Task: estimate the DD-RSH-CAM result for Cs₂SrI₃Cl (Immm) (constrained to the Cs₂CaI₃Cl lattice).
Answer: calculated band gap Eg 6.7 eV

Q: What does OFR2 give for the Sc-Rh-Cu-Al compound ScRhCuAl (F4̄3m)?
A: The electronic DOS in a window of about ±0.2 eV centered on the Fermi energy is 0.541 states/eV per atom and the average Fermi velocity is 5.389 10⁵ m/s.

Task: estimate the r2SCAN+D3(BJ) result for I₂Br (C2).
Answer: lattice parameter along the a axis 7.023 Å, b 5.562 Å, c 12.77 Å, density 4.551 g/cc, mean NN distance 2.759 Å and angle between the a and c axes of the conventional cell 102.4 deg

Task: estimate the MACE-MPA-0 (machine-learned potential) result for the Nb-Ag compound Nb₂Ag (P4/nmm).
Answer: ΔHf 0.1 eV per atom

Task: estimate the PBEsol result for Mg₂PbGeAs₄ (I4̄).
Answer: volume per atom 27 Å3/atom

Q: What does r2SCANh give for SrTiF₅ (strontium titanium fluoride) (C2/c) (under 1.5 GPa pressure)?
A: The max. atomic spin moment ms is 0.761 μB.

Q: What does r2SCAN+SOC give for the Nb-Al compound Nb₅Al (Cmmm)?
A: The volume per atom is 18 Å3/atom.

Task: estimate the revPBE0 result for ScGaN₂ (scandium gallium nitride) (R3̄m) (+2.4% [112̄0] uniaxial strain).
Answer: calculated band gap Eg 3.3 eV

Q: What does HSE06 give for SrRuCdH₆ (strontium ruthenium cadmium hydride) (R3m)?
A: The ΔHf is -0.4 eV per atom.

Task: estimate the MACE-MPA-0 (machine-learned potential) result for SrLi₂SiTe₄ (I4̄2m) (+1.6% biaxial strain parallel to (001)).
Answer: strain-induced change in total energy 2.044 meV per atom and average in-plane stress (tensile positive) 0.671 GPa

Task: estimate the HSE06 result for CaLaIrZn (Amm2).
Answer: bulk modulus K 57 GPa

Task: estimate the LDA result for WVN (tungsten vanadium nitride) (P3m1).
Answer: volume per atom 11 Å3/atom

Q: What does LDA (VWN) give for Ba₂CaPbSe₄ (barium calcium lead selenide) (P2/m) (remark: doubtful)?
A: The hole effective mass (harmonic mean over directions) is 0.602 m0.

Q: What does LAK give for Pb2Sn2HgSe5 (Cm) (remark: doubtful)?
A: The average electron effective mass is 0.17 m0.

Q: What does r²SCAN give for Mg₄SO₃ (Amm2)?
A: The average electron effective mass is 0.34 m0.

Task: estimate the HSE06 result for Pb₂Zn₂SeSTe₂ (Pm) (constrained to the Pb₂Sn₂SeSTe₂ lattice) (remark: doubtful: a control may not isolate what it is meant to, or may not be quite as described).
Answer: calculated Eg^dir 1.066 eV

Q: What does optB88-vdW give for Mg₃TaN₃ (magnesium tantalum nitride) (Cmcm) (-1% biaxial strain parallel to (100))?
A: The calculated band gap Eg is 0.0 eV.

Q: What does HSE06 give for rubidium hexafluoroplatinate(IV) (Rb₂PtF₆) (Fm3̄m)?
A: The volume per atom is 19 Å3/atom.

Q: What does TM give for Al₂PAs (Pmc2₁) (under 4 GPa pressure)?
A: The volume per atom is 20 Å3/atom.

Q: What does HSE06 give for Hf3N4 (R-3m)?
A: The calculated band gap Eg is 2.0 eV.
Measurements on Hf3N4 (I-43d) find a band gap of 2.05 eV (soft X-ray absorption and emission spectroscopy).

Q: What does PBEsol give for ZrAu₅P (zirconium gold phosphide) (P4/mmm)?
A: The lowest optical phonon frequency at Γ (imaginary shown as negative) is 23.83 cm^-1.

Task: estimate the PBEsol result for SnGe₄C (I4̄m2) ((001) biaxial strain, ε∥ = +1.5%, ε⊥ = 0).
Answer: strain-induced change in total energy 4.371 meV per atom and average in-plane stress (tensile positive) 2.384 GPa

Task: estimate the HSE06 result for CaMgGe (P63mc).
Answer: calculated band gap Eg 0.0 eV

Task: estimate the DD-r2SCANH+SOC result for Cd3ZnS4 (Pmm2).
Answer: calculated band gap Eg 2.8 eV